Simulation summary

Au (gold) by EAM (force field) -> longitudinal speed of sound in a polycrystal 3.196 km/s, transverse speed of sound in a polycrystal 1.283 km/s, elastic Debye temperature 165.4 K; vs measured: longitudinal speed of sound = 3240 m/s (293 K, hard drawn), transverse speed of sound = 1.2 km/s (polycrystal, 295 K), Debye temperature = 175 K (resistivity, electrical conductivity)
tetragonal TaNbMo (I4mm), on the lattice of TaWMo by r2SCAN meta-GGA -> resistivity times mean free path, ρλ (in the basal plane) 5.559 10⁻¹⁶ Ω m², resistivity times mean free path, ρλ (along c) 8.885 10⁻¹⁶ Ω m²